PET-OMat-S (machine-learned potential) run on SnC3 [P-4m2] finished: G_H = 98.56 GPa, polycrystalline Young's modulus (Hill) = 253.9 GPa, elastic stiffness coefficient c11 = 301.8 GPa, elastic stiffness coefficient c12 = 104.2 GPa, elastic stiffness coefficient c13 = 158.5 GPa, elastic stiffness coefficient c33 = 385.3 GPa
PET-OMat-S (machine-learned potential) run on ScRuFe2O6 [R3] finished: G_H = 63.94 GPa, polycrystalline Young's modulus (Hill) = 172.2 GPa, elastic stiffness coefficient c11 = 280.1 GPa, elastic stiffness coefficient c12 = 156.4 GPa, elastic stiffness coefficient c13 = 148.1 GPa, elastic stiffness coefficient c33 = 230.8 GPa
EAM (force field) run on cubic Zr-Ni compound ZrNi₃ [Pm-3m, no. 221] finished: G_H = 55.51 GPa, polycrystalline Young's modulus (Hill) = 146.4 GPa, elastic stiffness coefficient c11 = 177.5 GPa, elastic stiffness coefficient c12 = 112.5 GPa, elastic stiffness coefficient c44 = 79.45 GPa, isotropic Poisson ratio (VRH) = 0.318
PET-OMat-S (machine-learned potential) run on orthorhombic iron cobalt boride FeCoB [Amm2, no. 38] finished: G_H = 116.1 GPa, polycrystalline Young's modulus (Hill) = 298.9 GPa, isotropic Poisson ratio (VRH) = 0.287, aggregate compressional wave velocity V_P = 7.045 km/s, transverse acoustic velocity v_T in polycrystalline form = 3.849 km/s, Debye temperature (elastic) = 617.4 K
DFT-PBE run on rhombohedral scandium gallium oxide ScGaO₃ [R32, no. 155] finished: G_H = 77.34 GPa, polycrystalline Young's modulus (Hill) = 203.3 GPa, elastic stiffness coefficient c11 = 313.7 GPa, elastic stiffness coefficient c12 = 146.8 GPa, elastic stiffness coefficient c13 = 116.0 GPa
PET-MAD-S 1.6 (machine-learned potential) run on monoclinic In₂B₃N₅ [C2, no. 5] finished: G_H = 103.3 GPa, polycrystalline Young's modulus (Hill) = 265.6 GPa, isotropic Poisson ratio (VRH) = 0.285, aggregate compressional wave velocity V_P = 7.604 km/s, transverse acoustic velocity v_T in polycrystalline form = 4.166 km/s, Debye temperature (elastic) = 658.4 K
SevenNet-l3i5 (machine-learned potential) run on rhombohedral zinc hafnium oxide ZnHfO₃ [R3c, no. 161] finished: G_H = 72.45 GPa, polycrystalline Young's modulus (Hill) = 186.5 GPa, elastic stiffness coefficient c11 = 267.0 GPa, elastic stiffness coefficient c12 = 111.1 GPa, elastic stiffness coefficient c13 = 92.53 GPa, elastic stiffness coefficient c33 = 205.0 GPa
DFT-PBEsol run on rhombohedral Ru₄Ge₃Si [R3, no. 146] finished: G_H = 93.70 GPa, polycrystalline Young's modulus (Hill) = 243.9 GPa, elastic stiffness coefficient c11 = 352.1 GPa, elastic stiffness coefficient c12 = 142.2 GPa, elastic stiffness coefficient c13 = 119.2 GPa, elastic stiffness coefficient c33 = 379.2 GPa
SevenNet-0 (machine-learned potential) run on cubic Rh [Fm-3m, no. 225] finished: G_H = 62.71 GPa, polycrystalline Young's modulus (Hill) = 173.8 GPa, elastic stiffness coefficient c11 = 300.7 GPa, elastic stiffness coefficient c12 = 228.9 GPa, elastic stiffness coefficient c44 = 91.04 GPa; vs experiment: shear modulus 149 GPa, Young's modulus 379 GPa (fcc), C11 413 GPa (fcc, 300 K), C12 194 GPa (single crystal), C44 184 GPa (single crystal)
MACE-MPA-0 (machine-learned potential) run on FePd [P-6m2] finished: G_H = 60.35 GPa, polycrystalline Young's modulus (Hill) = 161.5 GPa, elastic stiffness coefficient c11 = 254.2 GPa, elastic stiffness coefficient c12 = 140.2 GPa, elastic stiffness coefficient c13 = 99.06 GPa, elastic stiffness coefficient c33 = 310.7 GPa
rigid-ion Morse (force field) run on Ba4SrZr5O15 [Cmmm] finished: G_H = 103.1 GPa, polycrystalline Young's modulus (Hill) = 259.9 GPa, isotropic Poisson ratio (VRH) = 0.260, aggregate compressional wave velocity V_P = 7.266 km/s, transverse acoustic velocity v_T in polycrystalline form = 4.138 km/s, Debye temperature (elastic) = 559.0 K
PET-MAD-S 1.6 (machine-learned potential) run on tetragonal sodium copper tin nitride NaCuSnN₂ [P-4m2, no. 115] finished: G_H = 24.65 GPa, polycrystalline Young's modulus (Hill) = 66.23 GPa, elastic stiffness coefficient c11 = 134.6 GPa, elastic stiffness coefficient c12 = 83.33 GPa, elastic stiffness coefficient c13 = 34.67 GPa, elastic stiffness coefficient c33 = 91.79 GPa
rev-vdW-DF2 run on hexagonal tungsten molybdenum sulfide WMoS₄ [P-6m2, no. 187] finished: G_H = 41.90 GPa, polycrystalline Young's modulus (Hill) = 101.6 GPa, elastic stiffness coefficient c11 = 233.6 GPa, elastic stiffness coefficient c12 = 54.75 GPa, elastic stiffness coefficient c13 = 11.00 GPa
PET-OMat-S (machine-learned potential) run on cubic Co-Ti compound CoTi [Pm-3m, no. 221], same cell size and shape as CoFe finished: G_H = 50.92 GPa, polycrystalline Young's modulus (Hill) = 144.2 GPa, elastic stiffness coefficient c11 = 314.2 GPa, elastic stiffness coefficient c12 = 271.4 GPa, elastic stiffness coefficient c44 = 89.71 GPa, isotropic Poisson ratio (VRH) = 0.416; vs experiment: unstrained CoTi (Pm-3m): shear modulus 54 GPa, Young's modulus 143 GPa, C11 203 GPa (rectangular parallelepiped resonance), C12 129 GPa (rectangular parallelepiped resonance), C44 68 GPa (rectangular parallelepiped resonance)
DFT-r2SCAN run on trigonal Pb₃S₂Se [P-3m1, no. 164] finished: G_H = 31.14 GPa, polycrystalline Young's modulus (Hill) = 78.73 GPa, elastic stiffness coefficient c11 = 94.95 GPa, elastic stiffness coefficient c12 = 29.68 GPa, elastic stiffness coefficient c13 = 42.42 GPa
PET-OMat-S (machine-learned potential) run on monoclinic Ru₂Ni₂SiGe₃ [Pm, no. 6] finished: G_H = 79.93 GPa, polycrystalline Young's modulus (Hill) = 206.3 GPa
PET-OMat-S (machine-learned potential) run on hexagonal hafnium tungsten nitride HfWN₂ [P-6, no. 174] finished: G_H = 146.9 GPa, polycrystalline Young's modulus (Hill) = 376.2 GPa, elastic stiffness coefficient c11 = 454.4 GPa, elastic stiffness coefficient c12 = 228.4 GPa, elastic stiffness coefficient c13 = 158.2 GPa, elastic stiffness coefficient c33 = 574.2 GPa
PET-MAD-S 1.6 (machine-learned potential) run on monoclinic Ta-W-Mo compound TaW₂Mo₃ [Pm, no. 6] finished: G_H = 100.3 GPa, polycrystalline Young's modulus (Hill) = 256.9 GPa
PET-OMAD-S (machine-learned potential) run on trigonal ZrSiC₂ [P3m1, no. 156] finished: G_H = 48.67 GPa, polycrystalline Young's modulus (Hill) = 132.8 GPa, elastic stiffness coefficient c11 = 282.1 GPa, elastic stiffness coefficient c12 = 93.24 GPa, elastic stiffness coefficient c13 = 91.97 GPa, elastic stiffness coefficient c33 = 349.1 GPa
MACE-MPA-0 (machine-learned potential) run on wurtzite AlSb finished: G_H = 24.27 GPa, polycrystalline Young's modulus (Hill) = 62.92 GPa, elastic stiffness coefficient c11 = 85.84 GPa, elastic stiffness coefficient c12 = 39.18 GPa, elastic stiffness coefficient c13 = 30.78 GPa, elastic stiffness coefficient c33 = 90.81 GPa; vs experiment: AlSb (F-43m): Young's modulus 83 GPa (polycrystal, 298 K); AlSb (zincblende, F-43m): shear modulus 31.1 GPa (isotropic polycrystal average)
PBE+D3(BJ) run on Ga2TeSe [P-6m2] finished: G_H = 17.79 GPa, polycrystalline Young's modulus (Hill) = 44.41 GPa, elastic stiffness coefficient c11 = 80.72 GPa, elastic stiffness coefficient c12 = 21.23 GPa, elastic stiffness coefficient c13 = 10.93 GPa
DFT-PBEsol run on rutile-type ZrO2 [P42/mnm] finished: G_H = 94.72 GPa, polycrystalline Young's modulus (Hill) = 247.1 GPa, elastic stiffness coefficient c11 = 254.5 GPa, elastic stiffness coefficient c12 = 183.1 GPa, elastic stiffness coefficient c13 = 150.0 GPa; vs experiment: ZrO2 (phase not stated): shear modulus 95 GPa (ceramic, 298 K, dense, CaO-stabilised), Young's modulus 190 GPa (298 K)
DFT-PBEsol run on MgZnS2 [P-4m2] finished: G_H = 24.13 GPa, polycrystalline Young's modulus (Hill) = 64.69 GPa, elastic stiffness coefficient c11 = 109.7 GPa, elastic stiffness coefficient c12 = 33.82 GPa, elastic stiffness coefficient c13 = 57.88 GPa
PET-MAD-S 1.6 (machine-learned potential) run on orthorhombic ZnGeCS [Pmm2, no. 25] finished: G_H = 62.00 GPa, polycrystalline Young's modulus (Hill) = 155.8 GPa, isotropic Poisson ratio (VRH) = 0.256, aggregate compressional wave velocity V_P = 6.236 km/s, transverse acoustic velocity v_T in polycrystalline form = 3.571 km/s, Debye temperature (elastic) = 473.3 K
MACE-MPA-0 (machine-learned potential) run on Cu2RhPt [P3m1] finished: G_H = 64.63 GPa, polycrystalline Young's modulus (Hill) = 173.0 GPa, elastic stiffness coefficient c11 = 303.6 GPa, elastic stiffness coefficient c12 = 154.9 GPa, elastic stiffness coefficient c13 = 106.7 GPa, elastic stiffness coefficient c33 = 273.8 GPa
DFT (LDA) run on antifluorite Mg₂Sn finished: G_H = 30.13 GPa, polycrystalline Young's modulus (Hill) = 74.52 GPa, elastic stiffness coefficient c11 = 81.34 GPa, elastic stiffness coefficient c12 = 30.08 GPa, elastic stiffness coefficient c44 = 33.56 GPa, isotropic Poisson ratio (VRH) = 0.237; vs experiment: shear modulus 34.2 GPa (Voigt average from measured stiffnesses), C11 82.4 GPa (sound velocities), C12 20.8 GPa (sound velocities), C44 36.6 GPa (300 K)
DFT-PBEsol run on TaSbO5 [Cmmm] finished: G_H = 56.28 GPa, polycrystalline Young's modulus (Hill) = 148.6 GPa, isotropic Poisson ratio (VRH) = 0.320, aggregate compressional wave velocity V_P = 6.584 km/s, transverse acoustic velocity v_T in polycrystalline form = 3.389 km/s
DFT-PBE run on cubic potassium telluride K₂Te [Fm-3m, no. 225] finished: G_H = 6.75 GPa, polycrystalline Young's modulus (Hill) = 17.22 GPa, elastic stiffness coefficient c11 = 22.41 GPa, elastic stiffness coefficient c12 = 7.95 GPa, elastic stiffness coefficient c44 = 6.45 GPa
SevenNet-l3i5 (machine-learned potential) run on trigonal barium strontium hafnium oxide Ba₂SrHf₃O₉ [P-3m1, no. 164] finished: G_H = 97.06 GPa, polycrystalline Young's modulus (Hill) = 242.2 GPa, isotropic Poisson ratio (VRH) = 0.247, aggregate compressional wave velocity V_P = 6.058 km/s, transverse acoustic velocity v_T in polycrystalline form = 3.509 km/s, Debye temperature (elastic) = 474.1 K
MACE-MPA-0 (machine-learned potential) run on rhombohedral zirconium titanium nitride ZrTi₄N₅ [R-3m, no. 166] finished: G_H = 149.8 GPa, polycrystalline Young's modulus (Hill) = 375.3 GPa, elastic stiffness coefficient c11 = 442.7 GPa, elastic stiffness coefficient c12 = 144.0 GPa, elastic stiffness coefficient c13 = 169.6 GPa, elastic stiffness coefficient c33 = 424.9 GPa
DFT-r2SCAN run on Pb2ZrTiO6 [P4/mmm] finished: G_H = 92.90 GPa, polycrystalline Young's modulus (Hill) = 237.9 GPa, relative energy E_rel (reference: R3m structure) = 39.88 meV/atom, isotropic Poisson ratio (VRH) = 0.281, aggregate compressional wave velocity V_P = 6.120 km/s; vs experiment: PbZr0.5Ti0.5O3 (alloy): shear modulus 30 GPa (ceramic, sample possibly porous)
PET-OMat-S (machine-learned potential) run on trigonal TaSiC₂ [P3m1, no. 156] finished: G_H = 66.48 GPa, polycrystalline Young's modulus (Hill) = 179.0 GPa, elastic stiffness coefficient c11 = 331.4 GPa, elastic stiffness coefficient c12 = 108.8 GPa, elastic stiffness coefficient c13 = 120.9 GPa, elastic stiffness coefficient c33 = 391.2 GPa